First-principles data

When Bi2AuAg [Immm] is calculated with PBEsol+D3(BJ) (remark: doubtful: it includes the strain energy of another functional's geometry), the formation energy from the elements is 0.2 eV per atom.

When β-SiC is calculated with DFT (PBEsol), the formation energy from the elements is -0.3 eV per atom. Experimentally, it has a formation enthalpy of -65.3 kJ/mol (β, cubic, 298 K).

We ran rev-vdW-DF2 on GaAs [P63/mmc] and found that its lowest ω_opt(Γ) (< 0 if imaginary) is -126.2 1/cm.

We ran PET-MAD-S 1.6 (machine-learned potential) on Mo3HfN4 [P2/m] and found that its formation energy from the elements is -0.8 eV per atom.

We ran DFT (PBEsol) on GaCuF4 [R-3m] and found that its net spin moment is 0.0 μ_B/atom.

When LaScO3 [P2/m] is calculated with DFT (PBE), the calculated E_gap is 2.7 eV. Measurements on LaScO3 (Pnma) find a band gap of 6.0 eV (onset of optical conductivity).

When In2Te5 [I4/m] (+2.25% uniaxial strain along [001], other dimensions held) is calculated with DFT (PBEsol), the mean nearest-neighbour distance is 2.864 Å, the smallest first-neighbour distance of indium is 2.839 Å and the maximum first-shell In–neighbour separation r_max is 2.839 Å.

When Al9CuAgIr [P4mm] is calculated with r2SCAN meta-GGA, the mean density of states in a window of roughly ±0.4 eV centred on EF is 0.324 states/eV per atom.

When C14 Os2Zr (+2.4% equibiaxial strain in (0001)) is calculated with DFT (PBEsol), the V/N is 17 Å3/atom. When unstrained Os2Zr (P63/mmc) is measured, the volume is 16.57 Å³/atom (diffraction).

We ran DFT (PBE) on BiIn2Au3 [C2/m] and found that its mass density is 12.06 g/cc, its mean nearest-neighbour distance is 2.945 Å, its unit cell dimension a is 9.020 Å, its b is 5.387 Å, its unit-cell edge length c is 5.917 Å and its ∠(a, c) of the conventional cell is 99.50 degrees.

When WN [P63mc] (at the lattice parameters of NbN) is calculated with DFT (PBEsol), the mean density of states in a window of roughly ±0.2 eV centred on EF is 0.797 states/eV per atom and the average electron speed at the Fermi level is 3.065 10⁵ m/s.

When ordered Sc0.5Al0.5N [P4/mmm] (uniaxial strain ∥ [100]: +2%) is calculated with DFT (PBEsol) (remark: doubtful), the lowest ω_opt(Γ) (< 0 if imaginary) is 166.0 1/cm.

We ran SevenNet-0 (machine-learned potential) on GaScO3 [R32] and found that its V/N is 11 Å3/atom.

When Li2Cu3MnF8 [R-3m] is calculated with PBE+U, the net spin moment is 0.4 μ_B/atom.

We ran r2SCAN meta-GGA on ordered Ge0.375Si0.625 [Amm2] (+1% equibiaxial strain in (100)) and found that its hole effective mass mh* harmonically averaged over directions is 0.165 mₑ.

We ran DFT (PBEsol) on ordered Cd0.2Zn0.8S [R3m] (-1.2% equibiaxial strain in (10-10)) and found that its V/N is 20 Å3/atom.

We ran DFT (PBEsol) on Ba2LuAg3O6 [P4/mmm] and found that its formation energy from the elements is -1.7 eV per atom.

We ran DFT (PBEsol) on NiMo [P4/mmm] ((001) biaxial strain, ε∥ = +1.6%, ε⊥ = 0) and found that its lowest ω_opt(Γ) (< 0 if imaginary) is 173.1 1/cm.

When rhombohedral BiFeO3 [R3c] (-3% biaxial strain in the (0001) plane) is calculated with DFT (PBE) (remark: not the ground state; doubtful), the elastic strain energy is 16.06 meV/atom.

We ran DFT (PBE) on SnInAu6 [P4/mmm] and found that its mean density of states in a window of roughly ±0.2 eV centred on EF is 0.334 states/eV per atom.

When YRbS2 [R-3m] is calculated with DFT (PBE), the lowest ω_opt(Γ) (< 0 if imaginary) is 72.54 1/cm.

We ran DFT (PBEsol) on Ni4WNb3Si4 [Pm] (-0.8% equibiaxial strain in (001)) and found that its V/N is 13 Å3/atom.

When Ni2Hg3Ge [Fd-3m] is calculated with DFT (PBE), the V/N is 17 Å3/atom.

We ran DFT (PBE) on AlGa2P2Sb [P3m1] and found that its formation energy from the elements is -0.3 eV per atom.